DFT results

Within DFT-PBEsol, orthorhombic Fe4ZrHf2Ge4 (#71) is found to have a V/N of 14.7 Å3/atom.
As measured, unstrained AuTa3 (Pm-3n) has a volume of 17.78 Å³/atom (diffraction). A15 AuTa3 (-2% biaxial strain in the (111) plane) was studied in PET-OMat-S (machine-learned potential), where its V/N equals 17.8 Å3/atom.
Within DFT-PBEsol, monoclinic Ni8Pt3Fe (#10) (+3% biaxial strain in the (100) plane) is found to have a V/N of 12.1 Å3/atom.
Within DFT-PBEsol, orthorhombic Ni2CoFe (#25) is found to have a V/N of 10.6 Å3/atom.
cubic Pb6Ir7Y4 (#229) was studied in DFT-PBEsol, where its V/N equals 20.1 Å3/atom.
orthorhombic CoFe6Mn (#25) was studied in PET-OMat-S (machine-learned potential), where its V/N equals 11.4 Å3/atom.
tetragonal SnCe (#141) was studied in DFT-PBEsol, where its V/N equals 26.3 Å3/atom.
Within DFT-PBEsol, FeSi (Pm-3m) (+1.5% biaxial strain in the (111) plane) is found to have a V/N of 10.4 Å3/atom.
TaCo (Pm-3m) (-1% biaxial strain in the (001) plane) was studied in PET-OMat-S (machine-learned potential) (remark: not the ground state), where its V/N equals 14.5 Å3/atom.
Within hybrid DFT (HSE06), YScO4 (Cm) (-0.5% biaxial strain in the (001) plane) is found to have a V/N of 11.6 Å3/atom.
In experiments on HCl (Cmc21) at ambient pressure, the volume is 19.77 Å³/atom (diffraction). HCl (Pnma) (at 6 GPa) was studied in SevenNet-0+D3(BJ) (machine-learned potential), where its V/N equals 13.8 Å3/atom.
In the lab, unstrained CsPrCdSe3 (Cmcm) shows a volume of 32.43 Å³/atom (153 K, diffraction). Within MACE-MPA-0 (machine-learned potential), CsPrCdSe3 (Cmcm) (-2% biaxial strain in the (001) plane) is found to have a V/N of 33.4 Å3/atom.